DFT results

crystal & symmetry & system & method & remark & result & measured \\
\hline
stannite Cu2HgSnSe4 & I-42m & +2.4% biaxial strain in the (001) plane, other dimensions held & DFT (PBEsol) & - & optical reflectivity at a wavelength of 589 nm 31.08 %; n(589 nm) 2.882; k at 589 nm 1.287; n(193 nm) 1.768; k at 193 nm 1.994 & - \\
GeTeF$_6$ & #148 & under 15 GPa & mTASK & - & theoretical E$_g$ (direct) 3.325 eV & - \\
HgZnSeTe & #9 & - & PET-OMAD-S (machine-learned potential) & - & Voigt–Reuss–Hill shear modulus 17.97 GPa; polycrystalline Young's modulus (Hill) 48.10 GPa; polycrystalline Poisson's ratio ν (Hill average) 0.338; speed of sound (longitudinal, polycrystalline) 3.241 km/s; transverse wave speed c$_T$ in a polycrystalline solid 1.603 km/s; Debye temperature Θ$_D$ from the average sound velocity 176.3 K & - \\
Cu$_3$Co$_4$Si & #139 & - & optPBE-vdW & - & atomic volume 11.2 A^3/atom & - \\
Mg2HgZn2S5 & I-4m2 & on the lattice of Mg2HgZn2Se5 & DFT (r2SCAN) & - & electron effective mass 0.21 m₀ & - \\
Ba3Tb2O5Cl2 & I4/mmm & - & DFT (PBEsol) & - & net magnetic moment μ 1.00 μ_B/atom & - \\
Ag$_2$CO$_3$ & #11 & -1.5% uniaxial deformation along [100] & hybrid DFT (HSE06) & - & theoretical E$_g$ (direct) 2.682 eV & - \\
Ti$_2$Pd$_4$Ni$_2$B & #139 & - & PBEsol+SOC & - & net magnetic moment μ 0.27 μ_B/atom & - \\
Sn$_2$TeO$_6$ & #162 & - & r²SCAN+D3(BJ) & - & bulk modulus B 64 GPa & - \\
Ni5S & C2/m & - & DFT (PBEsol) & - & bulk modulus B 208 GPa & - \\
LaIrAs & #109 & -1.5% uniaxial deformation along [100] & DFT (PBEsol) & doubtful: the average over energy may be far from the value at the Fermi level itself, and can even change the other way & electronic density of states near the Fermi level (within about 0.2 eV) 0.566 states/eV per atom & - \\
Sc2CrCo3 & R-3m & - & DFT (r2SCAN) & - & enthalpy of formation -0.11 eV/atom & - \\
RbScGaF$_7$ & #38 & uniaxially strained by +2.4% along [001], zero transverse strain & HSE06+BSE & - & E$_b$^exc of the direct-exciton ground state 1.498 eV; lowest bright exciton energy 5.908 eV; refractive index n at 589 nm with electron-hole interaction 1.593 & - \\
InGaZnO4 & R3m & +4.5% shear strain between [11-20] and [1-100] & DFT (PBEsol) & - & theoretical E$_g$ (direct) 1.081 eV & unstrained InGaZnO4 (R-3m): band gap 3.5 eV (single crystal) \\
MnRhAs & P-62m & spins parallel & PBEsol+SOC & - & electronic density of states near the Fermi level (within about 0.2 eV) 0.480 states/eV per atom; maximum local spin moment 3.266 μ_B; maximum absolute site-resolved orbital moment m$_{orb}$ 0.019 μ_B & MnRhAs (hexagonal Fe2P-type, P-62m): ordered moment 3.55 μB (for Mn, 6 K, neutron diffraction) \\
Ag$_2$ZnSi$_2$ & #12 & - & hybrid DFT (HSE06) & - & lowest optical phonon frequency at Γ (imaginary shown as negative) 47.80 cm-1 & - \\
ErPdO$_2$ & #166 & - & SevenNet-0 (machine-learned potential) & without LO-TO splitting & maximum zone-center phonon frequency (no LO-TO splitting) 695 cm-1 & - \\
Sc$_4$BiTe$_2$Se & #139 & - & SOGGA & - & atomic volume 23.6 A^3/atom & - \\
Ga$_7$N$_2$As$_3$Sb$_2$ & #160 & under 2 GPa & DFT (PBEsol) & - & theoretical bandgap energy 0.00 eV & - \\
Nb$_8$Pd & #69 & - & DFT (PBEsol) & - & atomic volume 17.2 A^3/atom & - \\
AlSbSe & #11 & lattice fixed to that of AlAsSe & rev-vdW-DF2 & - & electron effective mass 0.61 m₀ & - \\
Fe$_5$Ir$_4$ & #139 & +1.2% shear, axes [110] and [001] & PBEsol+DMFT & not the ground state & theoretical bandgap energy 0.00 eV & - \\
PtTa$_2$S$_4$Se$_2$ & #12 & under 1.5 GPa & DFT (LDA) & - & electronic density of states near the Fermi level (within about 0.2 eV) 0.152 states/eV per atom & - \\
TaMo$_3$ & #71 & - & DFT (r2SCAN) & - & D$_{calc}$ 12.02 g/cm³; average distance from each atom to its closest neighbor 2.740 Å; lattice parameter a 3.187 Å; lattice parameter b 4.508 Å; cell parameter along the c axis 9.022 Å; average distance from the Ta site to its 14 nearest neighbors 2.945 Å & - \\